DFT results

O3PdSr [Pnma] / r²SCAN / V/N: 12.4 A^3/atom
CdO10P2V2 [P21/c] / r²SCAN+U / V/N: 11.8 A^3/atom [observed: volume 11.81 Å³/atom (diffraction)]
BrTl [I41/a] / r²SCAN+rVV10 / V/N: 32.2 A^3/atom [observed: BrTl (Pm-3m): volume 31.52 Å³/atom (diffraction)]
LiO6OsW [P42nm] / r²SCAN / V/N: 10.9 A^3/atom
NaO4Sc2Ti2 [P-3m1] / r²SCAN / V/N: 11.8 A^3/atom
CsF6Ta [P63mc] / PBE / V/N: 38.3 A^3/atom
ordered K0.5Li0.5F [P41212] / r²SCAN / V/N: 14.2 A^3/atom
CrTiO3 [Ibca] / r²SCAN+U+rVV10 / V/N: 10.4 A^3/atom
BaGd2O5Pt [P4/mbm] / PBE / V/N: 14.7 A^3/atom [observed: volume 14.40 Å³/atom (diffraction)]
Bi2OSrTi2 [P4/mmm] / r²SCAN / V/N: 23.2 A^3/atom
HfLi2N2 [P42/nnm] / r²SCAN / V/N: 11.0 A^3/atom
Th2SbP2 [P4/nmm] / rev-vdW-DF2 / V/N: 25.2 A^3/atom